## ZrSSe (space group P3m1, #156)
DFT-LDA results
elastic constant C33: 48.88 GPa
elastic constant C44: 13.41 GPa

## NbN (space group I4₁md, #109)
GGA-PBEsol results
elastic constant C33: 654.8 GPa
elastic constant C44: 227.8 GPa
Poisson's ratio (Hill average): 0.204
longitudinal speed of sound in a polycrystal: 8.982 km/s
transverse speed of sound in a polycrystal: 5.477 km/s
elastic Debye temperature: 818.5 K
lab value: NbN (hexagonal epsilon-NbN, P63/mmc): Poisson's ratio = 0.272 (ceramic, 300 K, ultrasonic interferometry), longitudinal speed of sound = 8.77 km/s (ceramic, 300 K, ultrasonic interferometry), transverse speed of sound = 4.91 km/s (ceramic, 300 K, ultrasonic interferometry), Debye temperature = 738 K (ceramic, 300 K, from elastic constants, ultrasonic interferometry)

## 3R-WS₂ (space group R3m, #160)
vdW-DF-cx results
elastic constant C33: 53.08 GPa
elastic constant C44: 20.99 GPa
Poisson's ratio (Hill average): 0.203

## ZnO
GGA-PBEsol results
elastic constant C33: 216.8 GPa
elastic constant C44: 36.00 GPa
lab value: C33 = 209.5 GPa (300 K), C44 = 42.47 GPa

## Sn₂GeSi (space group P4̄m2, #115)
DFT-LDA results
elastic constant C33: 101.1 GPa
elastic constant C44: 50.74 GPa
Poisson's ratio (Hill average): 0.226
Vickers hardness (empirical estimate): 6.211 GPa
longitudinal speed of sound in a polycrystal: 4.684 km/s
transverse speed of sound in a polycrystal: 2.788 km/s

## t-Se
revPBE+D3(BJ) results
elastic constant C33: 109.9 GPa
elastic constant C44: 48.24 GPa
Poisson's ratio (Hill average): 0.213
longitudinal speed of sound in a polycrystal: 3.462 km/s
transverse speed of sound in a polycrystal: 2.092 km/s
elastic Debye temperature: 241.1 K
lab value: C33 = 76.1 GPa (trigonal, single crystal, 298 K), C44 = 18.3 GPa (single crystal), Poisson's ratio = 0.27 (trigonal, isotropic value calculated from elastic data), longitudinal speed of sound = 3350 m/s (293 K), Debye temperature = 152 K; Se (amorphous): transverse speed of sound = 0.96 km/s (290 K)

## rutile GeO₂
GGA-PBE results
remark: doubtful
elastic constant C33: 500.9 GPa
elastic constant C44: 129.5 GPa
Poisson's ratio (Hill average): 0.248
longitudinal speed of sound in a polycrystal: 7.839 km/s
transverse speed of sound in a polycrystal: 4.537 km/s
elastic Debye temperature: 701.6 K
lab value: C33 = 599.4 GPa (single crystal, ultrasonics), C44 = 161.5 GPa (rutile structure, 298 K), Poisson's ratio = 0.26 (tetragonal), longitudinal speed of sound = 8.56 km/s (rutile, 293 K, Hill average of single-crystal elastic constants, ultrasonic pulse), transverse speed of sound = 4.9 km/s (rutile, 298 K), Debye temperature = 773.3 K (rutile, 293 K, from elastic constants, Hill average of single-crystal elastic constants, ultrasonic pulse)

## LiInSeTe (space group P3m1, #156)
GGA-PBE results
elastic constant C33: 52.52 GPa
elastic constant C44: 7.02 GPa
Poisson's ratio (Hill average): 0.334
longitudinal speed of sound in a polycrystal: 3.073 km/s
transverse speed of sound in a polycrystal: 1.533 km/s
elastic Debye temperature: 175.3 K

## SiC (space group R3̄m, #166)
optB88-vdW results
elastic constant C33: 481.4 GPa
elastic constant C44: 127.6 GPa

## Ga₂AlP₂As (space group P3m1, #156), lattice parameters set to In₂AlP₂As values
GGA-PBEsol results
elastic constant C33: 97.79 GPa
elastic constant C44: 36.02 GPa
Poisson's ratio (Hill average): 0.106
longitudinal speed of sound in a polycrystal: 5.124 km/s
transverse speed of sound in a polycrystal: 3.402 km/s
elastic Debye temperature: 381.4 K

## MgZn₂O₃ (space group P6₃mc, #186), lattice parameters set to CdZn₂O₃ values
r2SCAN meta-GGA results
elastic constant C33: 167.0 GPa
elastic constant C44: 44.07 GPa
Poisson's ratio (Hill average): 0.252
longitudinal speed of sound in a polycrystal: 5.997 km/s
transverse speed of sound in a polycrystal: 3.453 km/s
elastic Debye temperature: 483.4 K

## Hf₂GeSiO₈ (space group I4̄m2, #119)
GGA-PBEsol results
elastic constant C33: 467.6 GPa
elastic constant C44: 95.73 GPa
Poisson's ratio (Hill average): 0.307
longitudinal speed of sound in a polycrystal: 6.956 km/s
transverse speed of sound in a polycrystal: 3.672 km/s
elastic Debye temperature: 546.3 K

## InGaSe2 (space group P-6m2)
PBE+D3(BJ) results
elastic constant C33: 38.80 GPa
elastic constant C44: 9.31 GPa
Poisson's ratio (Hill average): 0.259

## AlNO₄ (space group I4̄, #82)
DFT-LDA results
elastic constant C33: 69.71 GPa
elastic constant C44: 33.99 GPa

## CuAlTi₂O₆ (space group R3, #146)
GGA-PBE results
elastic constant C33: 280.8 GPa
elastic constant C44: 63.47 GPa

## Pb3SSe2 (space group P-3m1)
GGA-PBEsol results
elastic constant C33: 80.30 GPa
elastic constant C44: 49.09 GPa
Poisson's ratio (Hill average): 0.265
longitudinal speed of sound in a polycrystal: 3.450 km/s
transverse speed of sound in a polycrystal: 1.950 km/s
elastic Debye temperature: 214.0 K

## Ga₂AlSb₃ (space group I4̄m2, #119)
WC results
elastic constant C33: 81.61 GPa
elastic constant C44: 38.44 GPa

## rhombohedral CsGeBr3 (space group R3m)
GGA-PBEsol results
elastic constant C33: 21.81 GPa
elastic constant C44: 11.69 GPa
Poisson's ratio (Hill average): 0.206
longitudinal speed of sound in a polycrystal: 2.584 km/s
transverse speed of sound in a polycrystal: 1.572 km/s
elastic Debye temperature: 161.3 K

## WPd (space group P4/mmm, #123)
GGA-PBE results
elastic constant C33: 388.2 GPa
elastic constant C44: 145.8 GPa
highest zone-centre vibration of the computed cell: 219.7 cm⁻¹
Poisson's ratio (Hill average): 0.313
longitudinal speed of sound in a polycrystal: 5.065 km/s
transverse speed of sound in a polycrystal: 2.643 km/s

## GaInAsSb (space group R3m, #160)
PBE+D3(BJ) results
elastic constant C33: 95.33 GPa
elastic constant C44: 22.48 GPa
Poisson's ratio (Hill average): 0.297
Vickers hardness (empirical estimate): 3.430 GPa
longitudinal speed of sound in a polycrystal: 3.812 km/s
transverse speed of sound in a polycrystal: 2.048 km/s

## Cd₂I₃Cl (space group R3̄m, #166)
vdW-DF-cx results
elastic constant C33: 21.08 GPa
elastic constant C44: 5.86 GPa
Poisson's ratio (Hill average): 0.278

## GaPO₄ (space group I4̄, #82)
r2SCAN meta-GGA results
elastic constant C33: 58.18 GPa
elastic constant C44: 20.37 GPa
Poisson's ratio (Hill average): 0.196
longitudinal speed of sound in a polycrystal: 4.146 km/s
transverse speed of sound in a polycrystal: 2.549 km/s
elastic Debye temperature: 340.6 K

## SiSn (space group P6₃mc, #186)
DFT-LDA results
elastic constant C33: 150.4 GPa
elastic constant C44: 34.49 GPa
Poisson's ratio (Hill average): 0.231
Vickers hardness (empirical estimate): 6.553 GPa
longitudinal speed of sound in a polycrystal: 5.132 km/s
transverse speed of sound in a polycrystal: 3.034 km/s

## BaMgC₂O₆ (space group R3̄m, #166)
GGA-PBEsol results
elastic constant C33: 87.71 GPa
elastic constant C44: 17.45 GPa
Poisson's ratio (Hill average): 0.310
longitudinal speed of sound in a polycrystal: 5.703 km/s
transverse speed of sound in a polycrystal: 2.995 km/s
elastic Debye temperature: 435.5 K

## BP (space group P6̄m2, #187)
GFN1-xTB (tight binding) results
elastic constant C33: 22.91 GPa
elastic constant C44: 1.22 GPa
Poisson's ratio (Hill average): 0.288
lab value: BP (F-43m): Poisson's ratio = 0.19

## romarchite (SnO)
optB88-vdW results
elastic constant C33: 30.55 GPa
elastic constant C44: 23.47 GPa
Poisson's ratio (Hill average): 0.259

## CaCl₂ (space group R3̄m, #166)
vdW-DF-C09 results
elastic constant C33: 19.49 GPa
elastic constant C44: 12.34 GPa
Poisson's ratio (Hill average): 0.286

## TiO₂ (space group P3₂21, #154)
GGA-PBEsol results
elastic constant C33: 72.99 GPa
elastic constant C44: 8.00 GPa
Poisson's ratio (Hill average): 0.380
longitudinal speed of sound in a polycrystal: 5.475 km/s
transverse speed of sound in a polycrystal: 2.409 km/s
elastic Debye temperature: 300.2 K
lab value: TiO2 (rutile, P42/mnm): Poisson's ratio = 0.27, longitudinal speed of sound = 9.262 km/s (single crystal, 298 K, Hill average from single-crystal constants, ultrasonic pulse), transverse speed of sound = 5.138 km/s (single crystal, 298 K, Hill average from single-crystal constants, ultrasonic pulse); TiO2 (tetragonal): Debye temperature = 758 K (4 K)

## hexagonal HfB₂
GGA-PBEsol results
elastic constant C33: 478.1 GPa
elastic constant C44: 280.0 GPa
Poisson's ratio (Hill average): 0.134
longitudinal speed of sound in a polycrystal: 7.316 km/s
transverse speed of sound in a polycrystal: 4.756 km/s
elastic Debye temperature: 727.3 K
lab value: Poisson's ratio = 0.12 (polycrystal), Debye temperature = 550 K

## CdZnTe2 (space group P3m1)
GGA-PBEsol results
elastic constant C33: 86.08 GPa
elastic constant C44: 14.10 GPa
Poisson's ratio (Hill average): 0.328
longitudinal speed of sound in a polycrystal: 3.407 km/s
transverse speed of sound in a polycrystal: 1.723 km/s
elastic Debye temperature: 182.9 K

## NbSeTe (space group P63mc)
rev-vdW-DF2 results
elastic constant C33: 56.03 GPa
elastic constant C44: 7.32 GPa
Poisson's ratio (Hill average): 0.285

## In₃AlO₆ (space group R3, #146)
GGA-PBEsol results
elastic constant C33: 239.5 GPa
elastic constant C44: 72.16 GPa
Poisson's ratio (Hill average): 0.311
longitudinal speed of sound in a polycrystal: 6.471 km/s
transverse speed of sound in a polycrystal: 3.390 km/s
elastic Debye temperature: 499.2 K